Calculated properties

Crystal, Symmetry, Case, experiment, Method, Remark, Result
barium lanthanum ruthenium oxide Ba2LaRuO6, "P-1, No. 2", -, "ordered moment 1.96 μB (powder, for Ru, neutron diffraction)", LC-ωPBE, not the ground state, calculated largest energy gap near the Fermi level 7.708 eV; calculated E_LUMO − E_HOMO 7.708 eV; maximum local spin moment 1.999 Bohr magnetons
SrGe2O5, "C2/c, No. 15", "Ge-site In (InGe) (6-fold site), 1 out of 8", -, LDA, -, cell spin magnetic moment 1 Bohr magnetons; maximum local spin moment 0.255 Bohr magnetons
Ge9S9AsSe8, -, "2D slab, two solute atoms far from each other", -, LDA, -, "near-Fermi-level density of states (DOS, window half-width ≈ 0.4 eV) 0.071 states/eV per atom"
Sc3RhGaAl2Sn2 (010), "Amm2, No. 38", 17.9 Å thick, -, PBEsol, -, γ_surf 1.16 J/m^2
B4CO4 (110), "I-4, No. 82", 8.1 Å thick, -, HISS, -, calculated energy gap 6.53 eV
Fe8GaSn5Ge2, I4/mmm, -, -, PBEsol, -, "near-Fermi-level density of states (DOS, window half-width ≈ 0.4 eV) 0.772 states/eV per atom; alloy formation enthalpy from the P4/mmm parent compounds Fe4Ga3Ge and Fe4Sn3Ge 1.724 meV atom⁻¹"
cesium sodium fluoride CsNa2F3, "Immm, No. 71", "(010) facet, 11.4 Å thick", -, PBEsol, -, γ_surf 0.28 J/m^2
Hf2Se (dihafnium selenide), "P63/mmc, No. 194", "(10-10) facet, 11.8 Å thick", -, optB88-vdW, -, "near-Fermi-level density of states (DOS, window half-width ≈ 0.2 eV) 0.748 states/eV per atom"
Fr2BiF6, P-3m1, "(10-10) surface, 11.4 Å film", -, r2SCAN+SOC, -, electron work function 5.06 eV
Pb2Cd2SSe3, P1, "neutral Cd vacancy (next to 2 S and 2 Se), 32-atom cell, from the pure elements", -, SevenNet-0 (machine-learned potential), -, formation enthalpy 2.02 eV
rubidium sodium mercury bromide RbNaHg2Br6, "R-3, No. 148", "Hg-site Ga (GaHg), 1 out of 8", -, r²SCAN, -, calculated largest energy gap near the Fermi level 1.856 eV; calculated E_LUMO − E_HOMO 0.529 eV
MoCo3, I4/mmm, "neutral Co-on-Mo antisite, 32-atom cell, Mo-rich", -, r²SCAN, -, formation enthalpy -0.17 eV
Bi3SbTe2 (010), "C2/c, No. 15", 13.9 Å thick, -, PBEsol, -, γ_surf 0.35 J/m^2
NbIr8 intermetallic, "I4/mmm, No. 139", "neutral vacancy on the Ir sublattice (VIr) (next to 11 Ir and 1 Nb), 27-site supercell", -, r²SCAN, -, mean outward displacement of first-shell atoms from the defect site 0.002 Å; largest host-atom relaxation distance 0.048 Å
BaLaTe2, R3m, "Sr substituting for Ba, 1 in 7", -, MACE-MPA-0 (machine-learned potential), -, substitutional energy 0.23 eV
CoCu3Al5 intermetallic, "I-4m2, No. 119", "(100) facet, 8.0 Å thick", -, PET-OMat-S (machine-learned potential), -, γ_surf 0.57 J/m^2
TaRe3S4Te4, "R3m, No. 160", -, -, BEEF-vdW, -, "near-Fermi-level density of states (DOS, window half-width ≈ 0.4 eV) 0.417 states/eV per atom"
BaSiF6, Fm-3m, "(110) surface, 9.0 Å film", -, rev-vdW-DF2, -, E_vac − E_VBM 7.21 eV
TiVMo2Pd2, Imma, -, -, SevenNet-0 (machine-learned potential), -, average volume per atom 15.3 Å^3/atom
InGa4As2Sb3, "Cm, No. 8", "Sb-site Se (SeSb) (next to 4 Ga), 1 out of 9", -, MACE-MPA-0 (machine-learned potential), -, substitutional energy -0.34 eV
Sr2TiO3F2 (100), "P4/nmm, No. 129", 5.6 Å thick, -, HSE06, -, E_vac − E_VBM 6.42 eV
MgAu3Zn4 intermetallic, "C2/m, No. 12", "(010) facet, 3.6 Å thick", -, r²SCAN, -, mean nearest-neighbour distance 2.568 Å; distance between the top and bottom atomic planes of the slab 4.664 Å; smallest interatomic separation 2.463 Å
CdInAsS, "R3m, No. 160", -, -, PBEsol, -, bulk modulus B 57 GPa
ZnInAsSe, R3m, "(11-20) surface, 4.2 Å film", -, PBEsol, -, calculated Eg^dir 1.849 eV